Simulation summary

## Tl₂PbBr₄ [C2/m, #12], -1.2% axial strain in the [100] direction
DFT (PBEsol) results
hole effective mass m_h* harmonically averaged over directions: 0.376 mₑ
E_strained − E_unstrained: 0.132 meV/atom
applied uniaxial stress (σ > 0 for tension): -0.063 GPa

## CsLuZnF6 [P312], on the lattice of CsScZnF6
PET-MAD-S 1.6+D3(BJ) (machine-learned potential) results
elastic tensor component C44: 15.84 GPa
Voigt-Reuss-Hill Poisson ratio ν_VRH: 0.402
polycrystalline longitudinal elastic wave velocity v_l: 3.398 km s⁻¹
isotropic aggregate V_S: 1.377 km s⁻¹
elastic Debye temperature θ_D: 176.0 K

## SnBi₄S₇ [P3̄m1, #164]
rev-vdW-DF2 results
remark: doubtful
hole effective mass m_h* harmonically averaged over directions: 0.446 mₑ

## MgPtNiIn [F-43m]
vdW-DF3-opt2 results
average DOS within approximately ±0.2 eV of the Fermi level: 0.507 states/eV per atom
avg. Fermi velocity v_F: 6.794 10⁵ m/s

## Ge₃Pb₈C [P3m1, #156]
DFT (PBEsol) results
formation energy: 0.56 eV per atom

## CuRuTa2 [P4/mmm]
PET-OMat-S (machine-learned potential) results
formation energy: -0.06 eV per atom

## ordered Ta₀.₃₇₅Nb₀.₆₂₅ [R32, #155]
MACE-MPA-0 (machine-learned potential) results
bulk modulus B_0: 184 GPa

## C₉H₅N [P1̄, #2], under 1.5 GPa
r2SCAN+D3(BJ) results
maximum first-shell N–neighbour separation r_max: 1.336 Å
(V − V_0)/V_0: -10.16 %

## CoAuCu₂In₈ [I4/mmm, #139]
PET-OMat-S (machine-learned potential) results
bulk modulus B_0: 59 GPa

## CoAu₅ [C2/m, #12]
N12 results
average DOS within approximately ±0.2 eV of the Fermi level: 0.759 states/eV per atom
spin polarization near the Fermi level: -63.84 %
max. atomic spin moment m_s: 1.674 Bohr magnetons

## Y2CoPt [P4/mmm]
LDA (VWN) results
magnetic moment per atom: 0.10 Bohr magnetons per atom

## N [C2/c], at 4 GPa
DD-r2SCANH results
theoretical energy band gap: 12.83 eV
lab value: N2 (Pa-3): optical gap 8.5 eV (film, 6 K, VUV absorption)